First-principles data

Task: estimate the PBE0@PBE result for a (11-20)-oriented surface of sodium tin phosphide NaSnP [#186] (film 7.9 angstroms in thickness).
Answer: calculated band gap 2.21 eV
When bulk NaSnP (P63mc) is measured, the band gap is 0.95 eV (powder, diffuse reflectance).

Task: estimate the PBE result for the AlB2P3(110) surface [#36] (film 5.2 angstroms in thickness).
Answer: electron affinity 4.55 eV